Q: What does PBEsol give for TiRu (#129)?
A: The calculated density is 8.513 g/cm^3, the ⟨d_NN⟩ is 2.519 Å, the unit cell dimension a is 3.091 Å, the unit cell dimension c is 6.083 Å and the ⟨d_NN⟩ (Ru site, 9-fold coordination) is 2.719 Å.

Q: What does PBE give for ordered HfTa0.5Nb0.5C2 (#65)?
A: The calculated density is 11.91 g/cm^3 and the ⟨d_NN⟩ is 2.272 Å.

Task: estimate the r²SCAN result for Pd3Nb2S8 (Pbam).
Answer: calculated density 4.680 g/cm^3, ⟨d_NN⟩ 2.361 Å, unit cell dimension a 10.62 Å, b 14.71 Å, unit cell dimension c 3.461 Å and average S-site bond length (first coordination sphere) 2.425 Å

Q: What does PBE+D3(BJ) give for In2SbBr (P-6m2) (at 1 GPa)?
A: The calculated density is 6.208 g/cm^3, the ⟨d_NN⟩ is 2.918 Å, the minimum distance from Sb to its nearest neighbors is 2.963 Å, the longest Sb–X distance (X = first-shell neighbor) is 2.963 Å and the ΔV/V is -29.31 %.

Task: estimate the PBEsol result for ordered In0.2Al0.8As0.6Sb0.4 (#160).
Answer: calculated density 4.336 g/cm^3, ⟨d_NN⟩ 2.538 Å, unit cell dimension a 4.213 Å, unit cell dimension c 51.64 Å and ⟨d_NN⟩ (In site, 4-fold coordination) 2.616 Å

Task: estimate the PBE result for ScBN2 (#160).
Answer: calculated density 3.434 g/cm^3, ⟨d_NN⟩ 1.710 Å, unit cell dimension a 3.016 Å, unit cell dimension c 15.43 Å and ⟨d_NN⟩ (Sc site, 4-fold coordination) 2.029 Å

Task: estimate the rVV10 result for Y2Ge2O5 (#164).
Answer: calculated density 4.934 g/cm^3, ⟨d_NN⟩ 2.317 Å, unit cell dimension a 3.499 Å, unit cell dimension c 12.79 Å and ⟨d_NN⟩ (Y site, 3-fold coordination) 2.161 Å

Q: What does r²SCAN give for HfPdGe (#129)?
A: The calculated density is 10.94 g/cm^3, the ⟨d_NN⟩ is 2.637 Å, the unit cell dimension a is 4.036 Å, the unit cell dimension c is 6.664 Å and the ⟨d_NN⟩ (Hf site, 12-fold coordination) is 2.877 Å.

Q: What does PBEsol give for C15 HfNi2?
A: The calculated density is 12.37 g/cm^3, the ⟨d_NN⟩ is 2.552 Å, the unit cell dimension a is 6.825 Å and the ⟨d_NN⟩ (Ni site, 6-fold coordination) is 2.413 Å.
As measured, HfNi2 (Fd-3m) has a = 6.906 Å (diffraction).

Q: What does LDA give for SnZnSe2 (#140)?
A: The calculated density is 6.902 g/cm^3, the ⟨d_NN⟩ is 2.866 Å, the unit cell dimension a is 6.920 Å, the unit cell dimension c is 6.873 Å and the ⟨d_NN⟩ (Se site, 14-fold coordination) is 3.198 Å.

Q: What does r²SCAN give for Ti2Al3C4 (#194)?
A: The calculated density is 3.859 g/cm^3, the ⟨d_NN⟩ is 2.040 Å, the unit cell dimension a is 3.242 Å, the unit cell dimension c is 21.25 Å and the ⟨d_NN⟩ (Ti site, 6-fold coordination) is 2.277 Å.

Q: What does r²SCAN give for La2Ti2O7 pyrochlore (+2% biaxial strain in the (001) plane)?
A: The calculated density is 5.559 g/cm^3, the ⟨d_NN⟩ is 2.078 Å, the minimum distance from La to its nearest neighbors is 2.276 Å, the longest La–X distance (X = first-shell neighbor) is 2.276 Å and the lattice strain perpendicular to the (001) planes is -1.698 %.
Measurements on unstrained La2Ti2O7 (monoclinic layered perovskite, P21) find a density of 5.78 g/cm³ (theoretical density from unit cell).

Q: What does PBE give for GeHfO4 (#14)?
A: The calculated density is 7.798 g/cm^3, the ⟨d_NN⟩ is 1.943 Å, the unit cell dimension a is 5.560 Å, the b is 4.683 Å, the unit cell dimension c is 5.555 Å and the interaxial angle β in the conventional cell is 111.9 degrees.

Q: What does r²SCAN give for ordered Cd0.5Zn0.5In2O4 (#216) (-0.75% uniaxial strain along [001])?
A: The calculated density is 6.775 g/cm^3, the ⟨d_NN⟩ is 2.127 Å, the minimum distance from Cd to its nearest neighbors is 2.172 Å, the longest Cd–X distance (X = first-shell neighbor) is 2.172 Å and the mean lateral strain ε_lat is 0.291 %.

Q: What does PBEsol give for PdAu2Sn (Fm-3m)?
A: The calculated density is 14.59 g/cm^3, the ⟨d_NN⟩ is 2.839 Å, the unit cell dimension a is 6.557 Å and the ⟨d_NN⟩ (Au site, 8-fold coordination) is 2.839 Å.

Task: estimate the PBEsol result for ZrSiO4 (#216).
Answer: calculated density 2.180 g/cm^3, ⟨d_NN⟩ 1.677 Å, unit cell dimension a 8.235 Å and ⟨d_NN⟩ (Zr site, 4-fold coordination) 1.941 Å
Experiment gives ZrSiO4 (zircon, I41/amd) a density of 4.7 g/cm³ (298 K).

Task: estimate the PBE result for zinc-blende BP (+2.4% biaxial strain in the (001) plane).
Answer: calculated density 2.846 g/cm^3, ⟨d_NN⟩ 1.994 Å, minimum distance from P to its nearest neighbors 1.994 Å, longest P–X distance (X = first-shell neighbor) 1.994 Å and lattice strain perpendicular to the (001) planes -1.030 %
In the lab, unstrained BP (F-43m) shows a density of 2.9 g/cm³.

Q: What does r²SCAN give for PbAl2SnO6 (#123)?
A: The calculated density is 7.631 g/cm^3, the ⟨d_NN⟩ is 1.994 Å, the unit cell dimension a is 3.747 Å, the unit cell dimension c is 7.374 Å and the ⟨d_NN⟩ (Sn site, 12-fold coordination) is 2.537 Å.

Q: What does PBEsol give for CoNi5Cu2Al8 (#65)?
A: The calculated density is 6.046 g/cm^3, the ⟨d_NN⟩ is 2.483 Å, the unit cell dimension a is 5.756 Å, the b is 8.143 Å, the unit cell dimension c is 8.149 Å and the ⟨d_NN⟩ (Co site, 14-fold coordination) is 2.651 Å.

Task: estimate the PBE result for ScAlN2 (P3m1).
Answer: calculated density 3.308 g/cm^3, ⟨d_NN⟩ 1.970 Å, unit cell dimension a 3.316 Å, unit cell dimension c 15.80 Å and ⟨d_NN⟩ (Sc site, 4-fold coordination) 2.066 Å

Q: What does PBEsol give for Sc2AlN3 (#164)?
A: The calculated density is 4.310 g/cm^3, the ⟨d_NN⟩ is 2.153 Å, the unit cell dimension a is 3.075 Å, the unit cell dimension c is 7.475 Å and the ⟨d_NN⟩ (Al site, 6-fold coordination) is 2.103 Å.

Q: What does r²SCAN give for HfMoN2 (#12)?
A: The calculated density is 11.74 g/cm^3, the ⟨d_NN⟩ is 2.189 Å, the unit cell dimension a is 12.27 Å, the b is 2.986 Å, the unit cell dimension c is 5.146 Å and the interaxial angle β in the conventional cell is 114.8 degrees.

Q: What does PBE give for TaSTe (#216)?
A: The calculated density is 7.529 g/cm^3, the ⟨d_NN⟩ is 2.595 Å, the unit cell dimension a is 10.63 Å and the ⟨d_NN⟩ (Ta site, 3-fold coordination) is 2.429 Å.

Q: What does PBEsol give for Cu2AuIn2 (P3m1)?
A: The calculated density is 10.57 g/cm^3, the ⟨d_NN⟩ is 2.584 Å, the unit cell dimension a is 4.364 Å, the unit cell dimension c is 5.275 Å and the ⟨d_NN⟩ (Cu site, 11-fold coordination) is 2.750 Å.

Task: estimate the PBEsol result for HfNb3N4 (#221).
Answer: calculated density 9.961 g/cm^3, ⟨d_NN⟩ 2.203 Å, unit cell dimension a 4.406 Å and ⟨d_NN⟩ (Nb site, 6-fold coordination) 2.203 Å

Task: estimate the PBEsol result for Mn (#225).
Answer: calculated density 8.815 g/cm^3, ⟨d_NN⟩ 2.446 Å, unit cell dimension a 3.459 Å and ⟨d_NN⟩ (Mn site, 12-fold coordination) 2.446 Å
Experimentally, Mn (α, I-43m) has a density of 7.43 g/cm³ (298 K).

Task: estimate the PBEsol result for Mg3Zn2S3Se2 (R3m).
Answer: calculated density 3.375 g/cm^3, ⟨d_NN⟩ 2.396 Å, unit cell dimension a 3.996 Å, unit cell dimension c 48.87 Å and ⟨d_NN⟩ (Mg site, 4-fold coordination) 2.463 Å

Task: estimate the r2SCAN+rVV10 result for ordered Sn2.5Ge0.5C2 (#160).
Answer: calculated density 6.581 g/cm^3, ⟨d_NN⟩ 2.226 Å, unit cell dimension a 3.671 Å, unit cell dimension c 46.32 Å and average Sn-site bond length (first coordination sphere) 2.219 Å

Q: What does PBE give for LiBiZr2O6 (#123)?
A: The calculated density is 5.840 g/cm^3, the ⟨d_NN⟩ is 2.223 Å, the unit cell dimension a is 4.109 Å, the unit cell dimension c is 8.325 Å and the ⟨d_NN⟩ (Zr site, 6-fold coordination) is 2.076 Å.

Q: What does rev-vdW-DF2 give for InBN2 (P-6m2)?
A: The calculated density is 4.186 g/cm^3, the ⟨d_NN⟩ is 1.872 Å, the unit cell dimension a is 3.242 Å, the unit cell dimension c is 6.694 Å and the ⟨d_NN⟩ (In site, 3-fold coordination) is 1.872 Å.

Task: estimate the PBE+D3(BJ) result for WSTe (#6).
Answer: calculated density 9.098 g/cm^3 and ⟨d_NN⟩ 2.509 Å

Task: estimate the r²SCAN result for PtSi (P63/mmc).
Answer: calculated density 11.70 g/cm^3, ⟨d_NN⟩ 2.521 Å, unit cell dimension a 3.716 Å, unit cell dimension c 5.299 Å and minimum pair distance r_min around Pt sites 2.521 Å
In the lab, PtSi (Pnma) shows a density of 12.4 g/cm³ (300 K).